{"compound": "trigonal AuLiSn2(10-10) surface", "space_group": "P-3m1, no. 164", "system": "3.8 Å slab", "method": "PBEsol", "DOS within ~0.2 eV of EF [states/eV per atom]": 0.469}
{"compound": "monoclinic CHf3N2", "space_group": "P21/m, no. 11", "method": "r2SCAN", "formation energy from the elements [eV per atom]": -1.78}
{"compound": "rhombohedral CdSnTe2", "space_group": "R-3m, no. 166", "system": "neutral Sn self-interstitial (Sn_i), pure-element reservoirs, 28-atom supercell", "method": "optB88-vdW", "formation energy [eV]": 1.45}
{"compound": "monoclinic ordered Mg0.6Zn0.4O", "space_group": "C2/m, no. 12", "method": "SevenNet-0 (machine-learned potential)", "remark": "without LO-TO splitting", "highest Γ-point phonon frequency [1/cm]": 551}
{"compound": "In3Ga5Se8", "space_group": "Cm", "method": "PET-OMAD-S+D3(BJ) (machine-learned potential)", "isotropic shear modulus μ (Hill approximation) [GPa]": 19.61, "modulus of elasticity (Hill average) [GPa]": 49.91, "isotropic Poisson ratio (VRH)": 0.273}
{"compound": "rocksalt SeSn(001) surface", "system": "14.9 Å slab", "method": "HSE06", "computed bandgap [eV]": 0.36, "experiment": "bulk SeSn (Pnma): band gap 0.9 eV (approximate)"}
{"compound": "chalcopyrite CuInSe2(110) surface", "space_group": "I-42d, no. 122", "system": "4.1 Å slab", "method": "HSE06", "ionisation energy [eV]": 5.94, "experiment": "CuInSe2 (I-42d): ionisation energy 5.65 eV (single crystal, (011) face, photoelectron spectroscopy)"}
{"compound": "tetragonal O4PbSn3", "space_group": "P4mm, no. 99", "system": "free-standing 2D crystal, 3 monolayers", "method": "PBE+D3(BJ)", "remark": "doubtful", "ionisation energy [eV]": 3.17}
{"compound": "triclinic ordered TiPt3Si3.5Ge0.5", "space_group": "P1, no. 1", "system": "widely separated impurity pair", "method": "TPSS", "DOS within ~0.4 eV of EF [states/eV per atom]": 0.491}
{"compound": "Cu2Sb", "system": "(100) slab, thickness ≈ 8 Å, Au substituted for the outermost Cu", "method": "PBE", "DOS within ~0.2 eV of EF [states/eV per atom]": 0.323}
{"compound": "cubic ordered K0.5Na0.5Ta0.5Nb0.5O3", "space_group": "F-43m, no. 216", "method": "PBEsol", "highest phonon frequency at q = 0 for the cell used in the calculation [1/cm]": 926.1}
{"compound": "CaAg", "space_group": "Cmcm", "system": "(001) surface, 18.3 Å film", "method": "MACE-MPA-0 (machine-learned potential)", "specific surface energy [J m⁻²]": 0.59}
{"compound": "orthorhombic Co3Ir2", "space_group": "Immm, no. 71", "method": "LDA", "DOS within ~0.2 eV of EF [states/eV per atom]": 1.350, "spin polarization P close to the Fermi level [%]": -23.58, "maximum atom-resolved spin moment [μB]": 1.517}
{"compound": "rutile GeO2(100) surface", "space_group": "P42/mnm, no. 136", "system": "8.9 Å slab", "method": "PBE+D3(BJ)", "conduction band minimum below the vacuum level [eV]": 6.14}
{"compound": "Sc2GeSiO7", "space_group": "Cm", "method": "r2SCAN", "average distance between Sc and its 6 nearest neighbours [Å]": 2.128}
{"compound": "AgAl", "space_group": "P-6m2", "system": "(11-20) surface, 10.2 Å film", "method": "PBEsol", "DOS within ~0.2 eV of EF [states/eV per atom]": 0.284}
{"compound": "monoclinic MoReS2Te2", "space_group": "Cm, no. 8", "system": "free-standing 2D crystal, 1L nanosheet", "method": "r²SCAN+rVV10", "remark": "doubtful", "work function Φ [eV]": 4.15}
{"compound": "tetragonal CoRuSi2(110) surface", "space_group": "P4/mmm, no. 123", "system": "8.2 Å slab", "method": "PET-OMat-S (machine-learned potential)", "specific surface energy [J m⁻²]": 1.10}
{"compound": "wurtzite AsGa(10-10) surface", "space_group": "P63mc, no. 186", "system": "6.9 Å slab", "method": "PBE", "conduction band minimum below the vacuum level [eV]": 3.85, "experiment": "AsGa (F-43m): electron affinity 4 eV (clean surface, approximate value)"}
{"compound": "Mo2S3Se", "space_group": "Pmm2", "system": "Cl substituting for Se, 1 in 4", "method": "PBE+D3(BJ)", "length of lattice vector a [Å]": 3.166, "b [Å]": 12.22, "c [Å]": 5.487, "average distance from the dopant site to its 3 nearest neighbors [Å]": 2.483, "volume change per atom [%]": -1.108}
{"compound": "Pb2SSe", "space_group": "Pmn21", "system": "(100) surface, 6.4 Å film", "method": "LDA", "remark": "doubtful: it includes the strain energy of another functional's geometry", "specific surface energy [J m⁻²]": 0.58}
{"compound": "orthorhombic ordered PtGe0.5Si0.5(100) surface", "space_group": "Pmn21, no. 31", "system": "7.3 Å slab", "method": "optB88-vdW", "DOS within ~0.2 eV of EF [states/eV per atom]": 0.446}
{"compound": "monoclinic KSb2(010) surface", "space_group": "C2/m, no. 12", "system": "8.4 Å slab", "method": "HSE06@PBE", "computed lowest direct bandgap [eV]": 0.692}
{"compound": "trigonal ordered Sn0.25Ge0.375Si0.375", "space_group": "P3m1, no. 156", "system": "Mn atom occupying a Si lattice site (Mn_Si) (site 3 of 3), 1 out of 12", "method": "rSCAN", "remark": "doubtful: it includes the strain energy of another functional's geometry", "substitution energy E_sub [eV]": 0.98}
{"compound": "monoclinic GeSiTaTi(010) surface", "space_group": "Cm, no. 8", "system": "5.4 Å slab", "method": "PBE", "specific surface energy [J m⁻²]": 1.68}
{"compound": "Ti3MoAl8", "space_group": "Imm2", "system": "neutral Al vacancy (site 4 of 8), 24-atom cell, from the pure elements", "method": "MACE-MPA-0 (machine-learned potential)", "formation energy [eV]": 2.09}
{"compound": "beta-NOTa(001) surface", "system": "7.7 Å slab", "method": "PBE0@PBE", "computed bandgap [eV]": 3.83, "experiment": "bulk NOTa (P21/c): band gap 2.4 eV (powder, diffuse reflectance)"}
{"compound": "wurtzite GaN", "system": "neutral Li interstitial defect (Li_i), biaxially strained by +2% in the (0001) plane, supercell of 36 atoms, gallium-rich", "method": "PBE", "remark": "doubtful: it includes the strain energy of another functional's geometry", "formation energy [eV]": 2.17}
{"compound": "orthorhombic ordered NaCl0.75Br0.25", "space_group": "Immm, no. 71", "system": "-0.75% biaxial strain in the (100) plane", "method": "r2SCAN", "computed largest eigenvalue gap in the neighborhood of the Fermi level [eV]": 5.534, "computed electronic gap between occupied and empty levels [eV]": 5.534}
{"compound": "cubic ordered Si0.25Ge0.75C", "space_group": "P-43m, no. 215", "method": "CHGNet 0.3.0 (machine-learned potential)", "isotropic aggregate VS [km/s]": 2.615, "θD from elastic constants [K]": 390.1}
{"compound": "FePS3", "system": "free-standing 2D crystal", "method": "PBEsol", "length of lattice vector a [Å]": 5.696, "vertical distance between the top and bottom atoms [Å]": 2.739}
{"compound": "orthorhombic Hf3P2S2Se", "space_group": "Amm2, no. 38", "method": "PET-OMat-S (machine-learned potential)", "remark": "doubtful: the cell and its end members may not have kept one structure", "energy relative to the composition-weighted average of Hf3P2S3 and Hf3P2Se3 in their P-62m forms [meV per atom]": 0.655}